Relaxed structures from a DFT study of Au on Si's site in Si2ON2 (Cmc21)

They can include metastable forms and reference structures, such as a clean host or a free molecule. Learned potentials proposed many of the starting structures, and made any amorphous part.

A periodic cell (AuN32O16Si31, charge +2, net moment 3 μB), relaxed in HSE06 with forces of up to 0.11 eV/Å left:
80
Lattice="8.8846 -5.5009 0 -8.8846 -5.5009 0 0 -5.5009 -9.712" pbc="T T T"
Si -2.955 -12.855 -9.694
Si -1.545 -10.182 -9.688
Si -2.796 -7.433 -9.701
O 4.494 -12.631 -9.56
Si 7.128 -10.106 -9.584
O -4.53 -12.442 -9.515
O 0.03 -9.876 -9.447
N 1.964 -11.714 -8.99
N 2.543 -8.983 -8.994
N 1.716 -6.435 -9.018
O -0.318 -15.065 -8.946
N 2.522 -14.327 -8.944
N -1.977 -11.67 -8.928
N 6.889 -11.656 -8.906
N -2.438 -8.92 -8.934
N 6.133 -8.889 -8.923
Si 1.567 -11.859 -7.307
Si -1.569 -11.826 -7.263
Si -2.83 -9.082 -7.271
Si 2.853 -9.1 -7.292
Si 1.487 -6.378 -7.274
Si -5.977 -9.123 -7.231
Si 5.943 -9.036 -7.213
Si -1.632 -6.304 -7.236
O 0.005 -12.184 -7.075
O -4.419 -9.468 -7.136
O -0.066 -6.646 -6.973
O 4.393 -9.386 -6.919
N 2.516 -13.103 -6.567
N -6.943 -10.361 -6.586
N 1.923 -10.347 -6.572
N 2.462 -7.588 -6.561
N -2.501 -13.039 -6.488
N -1.912 -10.309 -6.497
N 6.878 -10.296 -6.502
N -2.534 -7.57 -6.504
Si 1.586 -10.199 -4.899
Si -5.981 -7.472 -4.897
Si 2.894 -7.429 -4.905
Si 1.558 -4.711 -4.895
Si -1.537 -10.142 -4.828
Si -2.86 -7.411 -4.827
Si 6.039 -7.379 -4.814
Si -1.576 -4.652 -4.85
O 0.044 -9.84 -4.578
O -4.441 -7.125 -4.591
O 4.449 -7.088 -4.6
O 0.009 -4.356 -4.646
N 1.933 -11.746 -4.189
N -6.356 -8.992 -4.159
N 2.568 -8.973 -4.16
N -2.443 -8.901 -4.06
N 6.451 -8.883 -4.075
N -1.962 -6.151 -4.081
N 1.928 -6.223 -4.147
N -1.928 -11.635 -4.044
Si 3.047 -9.034 -2.536
Si -7.254 -6.455 -2.545
Si 1.538 -6.371 -2.487
Si 2.915 -3.675 -2.492
Si -2.848 -9.051 -2.4
Si -1.577 -6.33 -2.416
Si 7.349 -6.247 -2.38
Si -2.734 -3.543 -2.409
O -4.41 -9.46 -2.2
O -0.01 -6.719 -2.196
O 0.079 -11.94 -2.138
O 4.563 -9.33 -2.149
N 2.27 -10.462 -1.809
N -6.383 -7.662 -1.74
N 2.493 -7.621 -1.731
N 1.962 -4.882 -1.709
N -1.877 -4.813 -1.653
N -1.908 -10.257 -1.581
N 6.528 -7.55 -1.637
N -2.539 -7.535 -1.642
Au 1.206 -10.151 -0.21
Si 2.939 -7.33 -0.101
Si 2.869 -1.993 -0.069
Si 1.572 -4.704 -0.043

A periodic cell (AuN32O16Si31, charge +1, net moment 2 μB), relaxed in HSE06 with forces of up to 0.26 eV/Å left:
80
Lattice="8.8846 -5.5009 0 -8.8846 -5.5009 0 0 -5.5009 -9.712" pbc="T T T"
Si -2.968 -12.84 -9.683
Si -1.534 -10.162 -9.673
Si -2.831 -7.415 -9.684
Si 7.136 -10.077 -9.561
O 4.462 -12.624 -9.547
O -4.541 -12.437 -9.518
O 0.047 -9.871 -9.438
O -0.309 -15.03 -8.969
N 2.578 -14.459 -9.031
N 1.943 -11.74 -9.008
N 2.576 -9.012 -8.999
N 1.68 -6.498 -9.003
N -1.984 -11.654 -8.919
N 6.879 -11.635 -8.897
N -2.44 -8.905 -8.921
N 6.118 -8.873 -8.909
Si 1.562 -11.886 -7.331
Si -1.577 -11.811 -7.255
Si -6.015 -9.151 -7.343
Si -2.865 -9.071 -7.259
Si 2.857 -9.116 -7.293
Si 1.484 -6.398 -7.291
Si 5.939 -9.027 -7.202
Si -1.63 -6.298 -7.23
O -0.009 -12.168 -7.061
O -4.439 -9.442 -7.093
O 4.397 -9.388 -6.891
O -0.074 -6.652 -6.946
N 2.495 -13.135 -6.591
N -6.939 -10.386 -6.602
N 1.934 -10.373 -6.579
N 2.455 -7.61 -6.556
N -2.504 -13.028 -6.477
N -1.928 -10.297 -6.486
N 6.884 -10.284 -6.495
N -2.544 -7.556 -6.497
Si 1.594 -10.217 -4.907
Si -5.996 -7.501 -4.929
Si 2.896 -7.447 -4.908
Si 1.578 -4.731 -4.921
Si -1.534 -10.126 -4.823
Si -2.874 -7.4 -4.824
Si 6.048 -7.367 -4.801
Si -1.561 -4.646 -4.845
O 0.051 -9.832 -4.594
O -4.459 -7.127 -4.597
O 4.454 -7.097 -4.593
O 0.026 -4.375 -4.648
N 1.918 -11.77 -4.198
N -6.355 -9.008 -4.165
N 2.587 -8.994 -4.173
N 1.935 -6.236 -4.151
N 6.487 -8.863 -4.064
N -1.979 -6.136 -4.07
N -1.918 -11.619 -4.024
N -2.438 -8.884 -4.047
Si 3.063 -9.033 -2.541
Si -7.229 -6.433 -2.538
Si 1.554 -6.378 -2.485
Si 2.902 -3.668 -2.494
Si -2.856 -9.032 -2.387
Si -1.57 -6.317 -2.407
Si 7.356 -6.219 -2.354
Si -2.713 -3.524 -2.399
O -4.416 -9.447 -2.207
O 4.588 -9.319 -2.176
O -0.005 -6.719 -2.209
O 0.099 -11.843 -2.087
N 2.302 -10.449 -1.821
N -6.385 -7.66 -1.734
N 2.506 -7.621 -1.743
N 1.951 -4.877 -1.72
N -1.919 -10.232 -1.562
N -2.542 -7.515 -1.632
N 6.54 -7.531 -1.62
N -1.858 -4.797 -1.643
Au 1.205 -10.118 -0.269
Si 2.895 -7.442 -0.068
Si 1.593 -4.729 -0.039
Si 2.85 -1.99 -0.047
